Calculations on ordered GaSb0.75As0.25 (P-43m, No. 215) with PBEsol yield a calculated density of 5.517 g/cc, a mean NN distance of 2.554 Å, an a-axis lattice constant of 6.004 Å and a mean distance between the gallium site and the 4 closest atoms of 2.601 Å.
Calculations on In2NSe (R-3m, No. 166) with PW91 yield a formation energy from the elements of 0.0 eV/atom.
Calculations on HfSiC2 (Cm, No. 8) with PET-MAD-S 1.6 (machine-learned potential) yield a B0 of 193 GPa.
Calculations on Ga2ScB3N6 (P3m1, No. 156) with PBEsol yield a calculated VBM–CBM gap of 1.3 eV.
Calculations on ordered MoS1.5Se0.5 (P3m1, No. 156) with HSE06@PBE yield a calculated VBM–CBM gap of 1.2 eV. Experiment gives MoS1.5Se0.5 (alloy, P63/mmc) an optical gap of 1.79 eV (1 layer, photoluminescence).
With optB86b-vdW, we obtain for TaW2MoS8 (Pmm2) an atomic volume of 18 Å³/atom.
With r2SCAN, we obtain for GeTiO4 (F-43m, No. 216) (-4.5% (001) biaxial strain) a strain-induced change in total energy of 22.31 meV atom⁻¹ and a mean in-plane normal stress in the tension-positive convention of -3.344 GPa.
Calculations on ordered AlP0.5As0.25Sb0.25 (P-42m, No. 111) with PBE yield a B0 of 68 GPa.
With r2SCAN, we obtain for Ba2TiSnO6 (P4/mmm) (+2% uniaxial strain along [001]) (remark: doubtful) a directional harmonic mean hole mass ⟨1/mh*⟩⁻¹ of 1.170 m₀.
With revPBE, we obtain for Zr3Si3N8 (R3) (remark: doubtful: it includes the strain energy of another functional's geometry) a formation energy from the elements of -1.1 eV/atom.
Calculations on NaNiAlF6 (P321, No. 150) with r2SCAN yield a net magnetic moment μ of 0.2 μ_B/atom.
Calculations on ordered ZnSn0.5Ge0.5O3 (R3, No. 146) with HSE06 yield a calculated lowest direct bandgap of 3.235 eV.